compound & space group & method & volume per atom [Å³/atom] & experiment \\
\hline
Sr2CaMg & P4mm & r2SCAN meta-GGA & 44 & - \\
C9H6BrNO & P21/c & r²SCAN+rVV10 & 11 & - \\
Mg4Au2In & R-3m & r2SCAN meta-GGA & 20 & - \\
RaNiOsO6 & P312 & r²SCAN+U & 15 & - \\
UHSI & R3m & r²SCAN+rVV10 & 23 & - \\
Y2Sc4Au3C3 & C2/c & r2SCAN meta-GGA & 18 & - \\
YRu2Ga2 & I4/mmm & r2SCAN meta-GGA & 18 & - \\
K2Ru(SO4)2·6H2O & P21/c & r2SCAN meta-GGA & 10 & - \\
Y6CrTe2 & P-62m & r²SCAN+rVV10 & 28 & - \\
Ba2RhPt3Sb4 & P-4m2 & r2SCAN meta-GGA & 24 & - \\
Sc5Pt3 & P4/ncc & r2SCAN meta-GGA & 20 & - \\
Sc2Ni5AlB2 & P4/mbm & r2SCAN meta-GGA & 12 & - \\
Hf2Ni & I4/mcm & r2SCAN meta-GGA & 18 & volume 17.95 Å³/atom (diffraction) \\
TiF4 (titanium tetrafluoride) & C2/c & r²SCAN+rVV10 & 13 & - \\
Ca3AtO6 & R-3 & r2SCAN meta-GGA & 15 & - \\
Fr2NpBr6 & Fm-3m & r²SCAN+U & 40 & - \\
C4H12F6N10Si & P-1 & r²SCAN+rVV10 & 9 & - \\
Y3Ga2 & P4/mbm & r2SCAN meta-GGA & 25 & - \\
BaZn6Ge2 & P4/mmm & r2SCAN meta-GGA & 19 & - \\
Ba8Rh3O & R-3m & r²SCAN+rVV10 & 40 & - \\
Ti2Ni4Ga3 & C2/m & r2SCAN meta-GGA & 13 & - \\
Cd2PdPuO6 & C2/m & r2SCAN meta-GGA & 14 & - \\
K2CaNpSe4 & P2/m & r²SCAN+rVV10 & 29 & - \\
C16H14N4O6 & C2/c & r²SCAN+rVV10 & 9 & - \\